First-principles data

1. monoclinic Na$_2$GeS$_3$ in P2$_1$/c, #14, arsenic dopant on a sulfur site (AsS) (5-fold site), 1 out of 12: HSE calculated widest gap near the Fermi level 1.387 eV, calculated gap between filled and empty levels 1.387 eV, net spin moment of the cell 1 μB, largest spin moment on one atom 0.399 μB
2. monoclinic Al$_6$GaP$_3$As$_4$ in C2/m, #12, beryllium dopant on an aluminum site (BeAl) (next to 5 As and 1 P), 1 out of 18: GAM (remark: doubtful: it includes the strain energy of another functional's geometry) substitution energy 0.5 eV
3. hexagonal cobalt (Co) in P6/mmm, #191, (0001) facet, thickness t = 8.8 Å: GGA-PBEsol work function 5.0 eV [measured: Co (hcp, P63/mmc): work function = 5.1 eV ((0001) face, 300 K, photoemission)]
4. tetragonal LiNaSeO$_4$ in I$\bar{4}$, #82, nitrogen dopant on an oxygen site (NO), N doping level: 6.25%: PBEsol+SOC net spin moment of the cell 1 μB, largest spin moment on one atom 0.550 μB, largest orbital moment on one atom, in size 0.002 μB
5. barium (Ba), thin film exposing the (0001) face, film thickness ~14 Å: LDA+U calculated band gap 0.0 eV
6. orthorhombic ordered WSi$_{1.5}$Ge$_{0.5}$ in Amm2, #38: GGA-PBEsol density of states within about 0.2 eV of the Fermi level 0.115 states/eV per atom
7. Ta5B2P in Fmmm, Sn substituting for Ta (4-fold site), 1 in 20: r2SCAN+rVV10 substitution energy 4.4 eV
8. RbFeSe2 in C2/c, Cl substituting for Se, 1 in 16: r2SCAN+rVV10 (remark: doubtful: it includes the strain energy of another functional's geometry) substitution energy -0.6 eV
9. tetragonal Zr-Co-Ag compound Zr$_4$CoAg (101) surface in P4/mcc, #124, thickness t = 6.2 Å: r2SCAN+rVV10 surface energy 1.9 J/m²
10. Rh-Pt compound RhPt$_2$, thin film exposing the (001) face, thickness ≈ 12 Å, Ni substituted for the outermost Pt: r²SCAN density of states within about 0.2 eV of the Fermi level 1.263 states/eV per atom, spin polarisation near the Fermi level -34.03 %, largest spin moment on one atom 1.342 μB
11. orthorhombic gallium lutetium oxide GaLuO$_3$ in Cmcm, #63: optB88-vdW calculated band gap 3.3 eV
12. pseudobrookite-type TiGa$_2$O$_5$: r²SCAN energy of formation -2.5 eV per atom
13. tetragonal Sr-Ca-Y-Pt compound SrCa$_2$YPt in P4/mmm, #123, neutral calcium on the yttrium site (CaY), supercell of 30 atoms: r2SCAN+D3(BJ)-ATM density of states within about 0.4 eV of the Fermi level 0.750 states/eV per atom
14. K2PdTe2 in Cmc21: r²SCAN volume 34 Å³ per atom
15. orthorhombic copper germanide Cu$_5$Ge in Cmmm, #65: v2-sregTM density of states within about 0.4 eV of the Fermi level 0.322 states/eV per atom
16. Co2NiSi3, (11-20) film, about 8 Å thick ({110} on the underlying cubic axes), with Pd for the outermost Co: HSE03+SOC calculated band gap 0.0 eV